Compound  Symmetry  System  measured  Functional  Volume [Å3/atom]
H₄NiO₂I₂  Pmna, No. 53  pressurized to 2.5 GPa  -  LDA+U  13.4
RbMgP  P4/nmm  -  -  DFT-LDA  25.0
Hf₂Nb₂B₃  C2/m, No. 12  biaxially strained by +1% in the (001) plane  -  DFT (PBEsol)  14.6
SrHOF  P6₃mc, No. 186  -  -  DFT (PBEsol)  13.1
CuAu-type copper gallium telluride  -  -  -  r2SCAN meta-GGA  27.3
Nb₅CN₄  R3̄m, No. 166  pressurized to 20 GPa  -  vdW-DF3-opt2  10.2
Ta₆MoW₄Co  Imm2, No. 44  -  -  BEEF-vdW  16.7
U₂CoS₅  C2/c, No. 15  -  -  DFT (PBEsol)  17.4
Sc₃YN₂  P6₃/mmc, No. 194  pressurized to 6 GPa  -  DFT (PBEsol)  15.5
RuMo₄Ni  P3m1, No. 156  pressurized to 10 GPa  -  DFT (PBEsol)  13.9
SmMgPO  R3̄m, No. 166  -  -  MACE-MPA-0 (machine-learned potential)  18.4
CdBi₂O₆  P3̄1m, No. 162  pressurized to 7.5 GPa  CdBi2O6 (P321) at ambient pressure: volume 13.93 Å³/atom (diffraction)  r2SCAN meta-GGA  13.3
YbHg₂P₂  P3̄m1, No. 164  -  -  mBEEF  22.3
Ga₄NP₂As  P3m1, No. 156  P3m1 ordering, 10% unlike pairs  -  GFN1-xTB (tight binding)  20.6
HgRhF6  R-3  -  -  SevenNet-0 (machine-learned potential)  14.8
FeRu4In5  P4/mmm  -  -  SevenNet-l3i5 (machine-learned potential)  17.1